Simulation summary

Task: estimate the HSE result for Zn2SiO5 (space group Imm2, #44).
Answer: calculated electronic band gap 4.40 eV

Task: estimate the r²SCAN result for Ba9In3O2 (space group P-3m1).
Answer: calculated electronic band gap 0.00 eV

Task: estimate the DD-RSH-CAM with spin-orbit coupling result for LiCaAs (space group Pnma).
Answer: calculated electronic band gap 1.96 eV

Task: estimate the HSE result for Hf3ZrO8 (space group P1, #1).
Answer: calculated electronic band gap 5.78 eV

Task: estimate the evGW0 result for barium indium niobate (space group Fm-3m, #225).
Answer: calculated electronic band gap 5.81 eV

Q: What does r²SCAN give for Nd3N2 (space group P-3m1, #164) (remark: 4f levels left out)?
A: The calculated electronic band gap is 0.00 eV.

Q: What does HSE give for Ag2HgGeSe2S2 (space group C2, #5)?
A: The calculated electronic band gap is 1.22 eV.

Q: What does DD-r²SCANH with spin-orbit coupling give for Mg4ZnTe5 (space group R3m, #160)?
A: The calculated electronic band gap is 2.84 eV.

Task: estimate the an optimally tuned hybrid with spin-orbit coupling result for AgPS (space group Pnma).
Answer: calculated electronic band gap 1.02 eV

Task: estimate the r²SCAN result for TiVS3 (space group R-3, #148).
Answer: calculated electronic band gap 0.15 eV

Task: estimate the optB86b-vdW result for In3Te4 (space group R-3m, #166).
Answer: calculated electronic band gap 0.00 eV

Q: What does DD-r²SCANH give for Li2V4O11 (space group C2/m, #12)?
A: The calculated electronic band gap is 3.16 eV.

Task: estimate the HSE result for Zr2BN (space group Cmcm, #63).
Answer: calculated electronic band gap 0.00 eV

Task: estimate the HSE result for t-hafnium(IV) oxide.
Answer: calculated electronic band gap 6.34 eV
In experiments on HfO2 (monoclinic, P21/c), the band gap is 5.7 eV.

Task: estimate the HSE result for strontium monoaluminate (space group P21, #4).
Answer: calculated electronic band gap 5.92 eV
When it is measured, the optical gap is 6.5 eV (onset of fundamental absorption in VUV spectra).

Q: What does HSE give for diholmium trisulfide (space group R-3c, #167) (remark: 4f levels left out)?
A: The calculated electronic band gap is 3.42 eV.
As measured, Ho2S3 (monoclinic, P21/m) has a band gap of 2.58 eV.

Task: estimate the r²SCAN+D4 result for SiSeS (space group P21/c, #14).
Answer: calculated electronic band gap 3.15 eV

Q: What does HSE give for AcAsO (space group Cmcm, #63)?
A: The calculated electronic band gap is 0.00 eV.

Q: What does r²SCAN+D4 give for ZrSeS (space group P3m1, #156)?
A: The calculated electronic band gap is 0.96 eV.
In experiments on ZrSeS (alloy, P-3m1), the band gap is 1.32 eV (optical absorption).

Q: What does HSE give for Ba2Ti3O8 (space group P4bm, #100)?
A: The calculated electronic band gap is 5.47 eV.

Task: estimate the HSE result for AgReF6 (space group P42/mcm, #132).
Answer: calculated electronic band gap 1.95 eV

Q: What does r²SCAN give for CuAl3P2Te2 (space group P-4m2, #115)?
A: The calculated electronic band gap is 0.83 eV.

Q: What does HSE give for rutile-type zirconium(IV) oxide?
A: The calculated electronic band gap is 5.25 eV.
In experiments on ZrO2 (phase not stated), the band gap is 5.83 eV.

Q: What does r²SCAN+rVV10 give for Ti4Ni2As3 (space group P21/m, #11)?
A: The calculated electronic band gap is 0.00 eV.

Q: What does DD-RSH-CAM with spin-orbit coupling give for Cu2Ga2Te3S (space group C2, #5)?
A: The calculated electronic band gap is 1.58 eV.

Q: What does HSE give for calcium metagermanate (space group R-3, #148)?
A: The calculated electronic band gap is 5.78 eV.

Task: estimate the HSE result for YCuOSe (space group P4/nmm, #129).
Answer: calculated electronic band gap 2.40 eV
In the lab, YCuOSe (P4/nmm) shows an optical gap of 2.58 eV (tetragonal, powder, direct, diffuse reflection).

Q: What does r²SCANh give for ScPaSe4 (space group R-3m, #166)?
A: The calculated electronic band gap is 1.23 eV.

Task: estimate the r²SCAN result for Ti6PdIn (space group Pm-3).
Answer: calculated electronic band gap 0.00 eV

Q: What does HSE give for YBi3S6 (space group R-3, #148)?
A: The calculated electronic band gap is 2.33 eV.

Task: estimate the HSE result for Y6Pt2C (space group C2/m, #12).
Answer: calculated electronic band gap 0.00 eV

Task: estimate the HSE result for SnIrSe (space group P21/c, #14).
Answer: calculated electronic band gap 0.91 eV